First-principles data

Formula & Symmetry & System & Method & Remark & Result & observed \\
\hline
fcc aluminum & - & - & CHGNet 0.3.0 (machine-learned potential) & - & volume 16.5 Å³/atom & volume 16.41 Å³/atom (diffraction) \\
tetragonal WIrO$_{6}$ & P4/mmm, No. 123 & - & PET-OMat-S (machine-learned potential) & - & volume 14.0 Å³/atom & - \\
CuInO2 & P3m1 & -2.25% biaxial strain in the (0001) plane, other dimensions held & MACE-MPA-0 (machine-learned potential) & - & energy relative to the unstrained cell 10.79 meV/atom; mean in-plane stress, positive in tension -5.481 GPa & - \\
orthorhombic Nb$_{2}$WMoS$_{8}$ & Pmm2, No. 25 & (010)-plane biaxial strain: +2% & r²SCAN+D3(BJ) & - & volume 19.4 Å³/atom & - \\
cubic Zn$_{2}$La & Fd$\bar{3}$m, No. 227 & - & GGA-PBE & - & energy of formation -0.32 eV/atom & Zn2La (Imma): formation enthalpy -101.1 kJ/mol (powder, 298 K, solution calorimetry in liquid tin) \\
rhombohedral NiCuAl$_{2}$ & R3m, No. 160 & - & EAM (force field) & doubtful: it relaxed to a cell whose proportions differ from the given one's by over 8% & bulk modulus 81 GPa & - \\
Hf3SnO8 & P4/mmm & - & GGA-PBE & - & volume 11.1 Å³/atom & - \\
monoclinic FeV$_{2}$NbO$_{8}$ & C2/m, No. 12 & - & PET-OMat-S (machine-learned potential) & not the ground state & lowest optical phonon at the zone centre (negative if imaginary) -125.7 cm⁻¹ & - \\
SiGe3N4O2 & P1 & - & PBE0@PBE & - & calculated smallest direct gap 5.354 eV & - \\
monoclinic TiSiN$_{2}$O & Cc, No. 9 & (001)-plane biaxial strain: +1.2% & LAK & - & calculated band gap 2.95 eV & - \\
rhombohedral MnSnCl$_{6}$ & R3, No. 146 & (0001)-plane biaxial strain: +3% & rev-vdW-DF2 & - & volume 26.5 Å³/atom & - \\
orthorhombic zinc germanium nitride & Pna2$_{1}$, No. 33 & under +1.5% shear between [001] and [010] & GGA-PBE & - & mean electron mass 0.19 m_e & - \\
SnSiO4 & F-43m & - & SevenNet-0+D3(BJ) (machine-learned potential) & - & lowest optical phonon at the zone centre (negative if imaginary) -119.7 cm⁻¹ & - \\
trigonal SnSSe & P3m1, No. 156 & - & PBE+D3(BJ) & - & lattice constant a 3.754 Å; lattice constant c 17.72 Å; density 5.293 g/cm³; mean distance to the nearest neighbour 2.651 Å; shortest distance from S to its first shell of neighbours 2.605 Å; longest distance from S to its first shell of neighbours 2.611 Å & - \\
tetragonal ordered HgSe$_{0.2}$Te$_{0.8}$ & I4/mmm, No. 139 & - & revTPSS & - & density of states within about 0.2 eV of the Fermi level 0.569 states/eV per atom & - \\
trigonal Au$_{2}$In$_{6}$Sn & P$\bar{3}$m1, No. 164 & P$\bar{3}$m1 ordering, 33% unlike pairs & LAK & doubtful & density of states within about 0.4 eV of the Fermi level 0.305 states/eV per atom & - \\
orthorhombic Hf$_{2}$CSi & Pmmn, No. 59 & - & SCAN & - & density of states within about 0.2 eV of the Fermi level 0.230 states/eV per atom & - \\
tetragonal Ba$_{2}$TiSnO$_{6}$ & P4/mmm, No. 123 & (110)-plane biaxial strain: -2% & GGA-PBEsol & doubtful & hole mass (harmonic mean over directions) 1.101 m_e & - \\
rhombohedral IrNi$_{3}$Si$_{4}$ & R3, No. 146 & - & r2SCAN meta-GGA & - & calculated band gap 0.00 eV & - \\
monoclinic Pd$_{3}$NiGe$_{4}$ & Pm, No. 6 & pressure: 10 GPa & RPBE & - & calculated band gap 0.00 eV & - \\
ordered W$_{0.5}$Mo$_{0.5}$Te$_{2}$ & - & 2D slab & GGA-PBE & doubtful: it includes the strain energy of another functional's geometry & energy of formation -0.18 eV/atom & - \\
cubic FeIrMn$_{2}$ & Fm$\bar{3}$m, No. 225 & -0.5% strain applied along the [001] axis & SevenNet-l3i5 (machine-learned potential) & - & volume 12.7 Å³/atom & - \\
monoclinic In$_{3}$V$_{3}$N$_{8}$ & Pm, No. 6 & (001)-plane biaxial strain: +2.4% & GGA-PBE & doubtful & mean electron mass 1.25 m_e & - \\
trigonal YScInN$_{3}$ & P3m1, No. 156 & - & PET-OMAD-S (machine-learned potential) & - & bulk modulus 176 GPa & - \\
rutile-type silica & - & - & GW (G0W0@LDA) & - & calculated smallest direct gap 8.063 eV & optical gap 8.75 eV (single crystal, 290 K, optical absorption threshold) \\
tetragonal CuBS$_{2}$ & I$\bar{4}$2d, No. 122 & - & GGA-PBEsol & - & calculated band gap 1.65 eV & band gap 3.61 eV (powder, UV-Vis diffuse reflectance) \\
rhombohedral Na$_{3}$H$_{6}$TaO$_{7}$ & R3, No. 146 & (0001)-plane biaxial strain: +2.4%, cell clamped out of plane & PET-MAD-S 1.6+D3(BJ) (machine-learned potential) & - & energy relative to the unstrained cell 3.279 meV/atom; mean in-plane stress, positive in tension 2.161 GPa & - \\
Au3In & Pm-3m & - & GGA-PBEsol & - & lowest optical phonon at the zone centre (negative if imaginary) 54.64 cm⁻¹ & - \\
monoclinic Nb$_{3}$NiSi$_{4}$ & Pm, No. 6 & - & MACE-MPA-0 (machine-learned potential) & - & energy of formation -0.48 eV/atom & - \\
orthorhombic FeCo$_{3}$ & Pmmm, No. 47 & - & r2SCAN meta-GGA & doubtful: it includes the strain energy of another functional's geometry & energy of formation -0.01 eV/atom & - \\
bcc iron & Im$\bar{3}$m, No. 229 & - & GGA-PBEsol & - & volume 10.9 Å³/atom & volume 11.70 Å³/atom (8 K, diffraction) \\
In$_{3}$GaSe$_{3}$S & - & 2D slab, biaxial in-plane strain ε = +1.5% & r2SCAN meta-GGA & - & lowest optical phonon at the zone centre (negative if imaginary) 43.86 cm⁻¹ & - \\